Al7Cu [Fm-3m] | DFT-r2SCAN | computed band gap 0.00 eV
Ag3Ca2 [Cmce] | DFT-r2SCAN | computed band gap 0.00 eV
Mg8Al [C2/m] | r²SCAN+rVV10 | computed band gap 0.00 eV
Ba4In2Se5Te2 [P4/mbm] | DFT-HSE06 | computed band gap 2.66 eV
Cu5Sn7 [I4mm] | DFT-r2SCAN | computed band gap 0.00 eV
La2O5Sn [Pnma] | DFT-HSE06 | computed band gap 4.62 eV
Bi3O2Se3 [I4/mmm] | DFT-HSE06 | computed band gap 0.90 eV
Cd24CrO32Zn7 [Cm] | DFT-HSE06 | computed band gap 0.00 eV
BaLa2MgO5 [Immm] | DFT-HSE06 | computed band gap 4.00 eV
NaY(PO4)F [C2/m] | DFT-HSE06 | computed band gap 7.49 eV
Be31NiO32 [Fmm2] | DFT-HSE06 | computed band gap 4.62 eV
AuIrTe4 [P2/m] | r²SCANh | computed band gap 0.24 eV
wolframite indium tantalate | evGW0 | computed band gap 5.96 eV
chalcopyrite zinc tin phosphide [I-42d] | HSE06+D3 | computed band gap 1.91 eV; vs experiment: band gap 1.67 eV (295 K, band-to-band photoluminescence)
AgGaMgTe3 [C2221] | G0W0 with spin-orbit coupling | computed band gap 1.77 eV
Ag3CaGe4La12S28 [P3] | r²SCANh | computed band gap 0.66 eV
Ba2GeS4 [Pnma] | DD-r²SCANH with spin-orbit coupling | computed band gap 4.06 eV
Hg4TeSe3 [I-42m] | DFT-HSE06 | computed band gap 0.00 eV
C7PSi4V20 [Cmm2] | DFT-r2SCAN | computed band gap 0.00 eV
Mg3SeS2 [Cc] | G0W0 with spin-orbit coupling | computed band gap 5.03 eV
KMgAsO4 [Pna21] | DFT-HSE06 | computed band gap 5.49 eV
RbYCdS3 [Cmcm] | r²SCAN+rVV10 | computed band gap 3.11 eV
Y2W3Si4 [Pnma] | DFT-r2SCAN | computed band gap 0.00 eV
LiNbO2 [P63/mmc] | QSGW | computed band gap 2.72 eV
tin niobate [C2/c] | HSEsol | computed band gap 2.49 eV; vs experiment: optical gap 2.3 eV (powder, diffuse reflectance)
double perovskite tricalcium tungstate | G0W0 with spin-orbit coupling | computed band gap 5.23 eV; vs experiment: band gap 3.6 eV (powder, diffuse reflectance)
keutschite (AgAsCu2S4) | DD-r²SCANH with spin-orbit coupling | computed band gap 1.25 eV
CdCu2PbS3Se [Cm] | DFT-HSE06 | computed band gap 0.00 eV
SnSb2Te4 [R-3m] | G0W0 with spin-orbit coupling | computed band gap 0.17 eV
Cd2S3Zn [Imm2] | DFT-HSE06 | computed band gap 2.37 eV
AsS5Se [P1] | r²SCAN+rVV10 | computed band gap 2.17 eV
GeMg12Se24Zn11 [Pm] | HSEsol | computed band gap 1.64 eV